We ran WC on BaSrAl4Ge4 (Cmmm) (remark: doubtful: it includes the strain energy of another functional's geometry) and found that its alloy formation enthalpy from the I4/mmm parent compounds BaAl2Ge2 and SrAl2Ge2 is 1.780 meV per atom.
We ran r2SCAN on Ni5PdC2 (C2) and found that its ρ_calc is 8.605 g/cc, its average nearest-neighbour interatomic distance is 1.888 Å, its lattice parameter along the a axis is 8.219 Å, its b-axis length is 4.563 Å, its c lattice constant is 5.055 Å and its lattice angle β of the conventional cell is 120.3 degrees.
When substitutional Sn on the Si site in Cu2ZnSiSe2Te2 (No. 42) (substitution level 1/4) is calculated with r2SCAN, the lattice parameter along the a axis is 8.145 Å, the b-axis length is 8.266 Å, the c lattice constant is 11.55 Å, the mean distance between the dopant and its 4 nearest neighbours is 2.669 Å and the ΔV/V (per-atom volumes) is 2.112 %.
When SrGeV2O8 (No. 12) is calculated with PBEsol (remark: doubtful), the conduction-band effective mass is 2.77 m_0.
When a neutral Nb-on-Au antisite in Ta3Nb2Au (No. 123) (24-atom host supercell) is calculated with mTASK, the electronic DOS in a window of about ±0.4 eV centered on the Fermi energy is 0.802 states/eV per atom.
When a nanosheet of Cu2SnBr6 is calculated with r2SCAN, the E_vac − E_CBM is 5.4 eV.
We ran r2SCAN on the (11-20) surface of AcTlSe2 (R-3m) (9.0 Å film) and found that its specific surface energy is 0.6 J m-2.
When Li2SrAsH (No. 63) is calculated with LDA, the reciprocal of the direction-averaged inverse hole effective mass is 0.375 m_0.
We ran PBEsol on Ba2PdCuP2 (No. 187) and found that its B_0 is 71 GPa.
When CaPt5Sb (No. 2) is calculated with r2SCAN, the electronic DOS in a window of about ±0.4 eV centered on the Fermi energy is 0.596 states/eV per atom.
We ran HISS on the (100) surface of SrAu2SiSe4 (No. 23) (d_slab = 9.8 Å) and found that its calculated band gap is 2.8 eV.
We ran vdW-DF-cx on substitutional Ti on the Sc site in ScBiSe3 (No. 160) (Ti doping level: 14.3%) and found that its net spin magnetic moment per cell is 0.999 μ_B and its largest atomic spin magnetic moment is 0.771 μ_B.
When Na2GaBO4 (I-4) is calculated with PBEsol, the Debye temperature (elastic) is 548.1 K.
We ran HSE06 on CaPt3Si (No. 107) and found that its electronic DOS in a window of about ±0.2 eV centered on the Fermi energy is 0.185 states/eV per atom.
We ran r2SCAN+rVV10 on N substituting for O (site 1 of 3) in Sr2CoReO6 (P21/c) (1 in 24) (remark: not the ground state) and found that its net spin magnetic moment per cell is 9 μ_B and its largest atomic spin magnetic moment is 2.596 μ_B.
When the (010) surface of YNbN2O (No. 26) (d_slab = 6.2 Å) is calculated with HISS, the calculated smallest valence-to-conduction band gap at the same k-point is 3.419 eV.
When La2Ni4AgSb3 (No. 115) is calculated with r2SCAN, the V/N is 20 Å3/atom.
When the (100) surface of Ag2GeS2Se (Cmc21) (5.9 Å film) is calculated with HSE06, the calculated smallest valence-to-conduction band gap at the same k-point is 2.541 eV.
We ran HSEsol on the (100) surface of Fe13Si2 (No. 12) (d_slab = 11.3 Å) and found that its electronic DOS in a window of about ±0.2 eV centered on the Fermi energy is 0.287 states/eV per atom, its spin polarization near the Fermi level is -31.76 % and its largest atomic spin magnetic moment is 3.104 μ_B.
We ran PBEsol on the (11-20) surface of LaScSe2 (No. 166) (d_slab = 15.9 Å) and found that its work function Φ is 2.8 eV.
We ran PBEsol on Y2P2TeSe (No. 2) and found that its calculated band gap is 0.0 eV.
When the (11-20) surface of BaSrPtSi (No. 160) (d_slab = 4.3 Å) is calculated with HSE06, the electronic DOS in a window of about ±0.2 eV centered on the Fermi energy is 0.640 states/eV per atom.
We ran HSE06 on a (010) film of SrTa2O6 (about 8 Å thick (on the ordered crystal's own axes), with V for the outermost Ta) and found that its E_vac − E_CBM is 3.5 eV.
When Co substituting for Ag in AgAlO2 (Pna21) (1 in 8) is calculated with r2SCAN+rVV10 (remark: doubtful: it includes the strain energy of another functional's geometry), the substitution energy is 0.3 eV.
When substitutional Sb on the As site (site 1 of 2) in a sheet of As3Se4 (substitution level 1/12) is calculated with GAM, the work function Φ is 4.3 eV.
When Ga3Al3Sb2PAs3 (No. 8) is calculated with PBEsol (remark: doubtful), the conduction-band effective mass is 0.23 m_0.
When the (11-20) surface of TaWN (P3m1) (4.6 Å film) is calculated with PBEsol, the work function Φ is 3.9 eV.
When Ba2La2ZnW2O12 (No. 148) is calculated with HSEsol, the calculated largest spacing between adjacent energy levels near the Fermi level is 4.699 eV and the calculated highest occupied to lowest unoccupied eigenvalue gap is 4.699 eV. Experimentally, it has a band gap of 3.75 eV (powder, diffuse reflectance).
We ran HSE06 on La4Zn4SiGe3 (No. 5) (remark: doubtful: the cells may differ in a second way, such as a distortion that only some of them made, so their differences needn't come from the stated change) and found that its alloy formation enthalpy from the I-4m2 parent compounds LaZnSi and LaZnGe is -0.659 meV per atom.
When the (101) surface of silver mercuric iodide (Ag2HgI4) (No. 121) (d_slab = 17.0 Å) is calculated with r2SCAN, the valence band maximum below the vacuum level is 6.1 eV.
When Rb2MnI6 (No. 225) is calculated with PBEsol, the V/N is 38 Å3/atom.
We ran AM05 on Co3Pd (No. 221) and found that its electronic DOS in a window of about ±0.2 eV centered on the Fermi energy is 1.174 states/eV per atom, its Fermi-surface average of v_F is 2.851 10⁵ m/s, its spin polarization near the Fermi level is -75.87 % and its largest atomic spin magnetic moment is 1.751 μ_B.